DFT results

In2GaP3 (space group Cm, no. 8) by MACE-MPA-0 (machine-learned potential) (remark: without LO-TO splitting) -> top zone-centre optical mode 339 cm-1
KNaZn2F6 (space group Fm-3m, no. 225), at 6 gigapascals by PET-OMAD-S (machine-learned potential) (remark: without LO-TO splitting) -> top zone-centre optical mode 600 cm-1
Hg2SSe (space group P-4m2, no. 115) by r²SCAN (remark: without LO-TO splitting) -> top zone-centre optical mode 224 cm-1
SiGe (space group P63mc, no. 186), -3% (11-20) biaxial strain by GGA-PBEsol (remark: without LO-TO splitting) -> top zone-centre optical mode 503 cm-1 [expt.: Si0.5Ge0.5 (diamond-type random alloy, Fd-3m): highest zone-centre phonon = 490 cm⁻¹ (film, 300 K, Raman scattering)]
Ti3W2VN6 (space group Amm2, no. 38) by PET-OMat-S (machine-learned potential) (remark: without LO-TO splitting) -> top zone-centre optical mode 668 cm-1
SnHf3C2Ge2 (space group P3m1, no. 156) by PET-OMat-S (machine-learned potential) (remark: without LO-TO splitting) -> top zone-centre optical mode 664 cm-1
Zn2HgTe3 (space group Imm2, no. 44) by Stillinger-Weber (force field) (remark: without LO-TO splitting) -> top zone-centre optical mode 271 cm-1
YSc2In2N5 (space group Imm2, no. 44), (001) biaxial strain, ε_∥ = +1.6%, ε_⊥ = 0 by GGA-PBEsol (remark: without LO-TO splitting) -> top zone-centre optical mode 574 cm-1
CoRuPt2Ni4 (space group Pmmm, no. 47) by SevenNet-l3i5 (machine-learned potential) (remark: without LO-TO splitting) -> top zone-centre optical mode 256 cm-1
Pt2Ni2Ga3Al3 (space group Pm, no. 6) by SevenNet-l3i5 (machine-learned potential) (remark: without LO-TO splitting) -> top zone-centre optical mode 325 cm-1
RuNiSi4 (space group P4/mmm) by GGA-PBEsol (remark: without LO-TO splitting) -> top zone-centre optical mode 394 cm-1
ScAlO3 (space group R3m, no. 160) by SevenNet-0 (machine-learned potential) (remark: without LO-TO splitting) -> top zone-centre optical mode 671 cm-1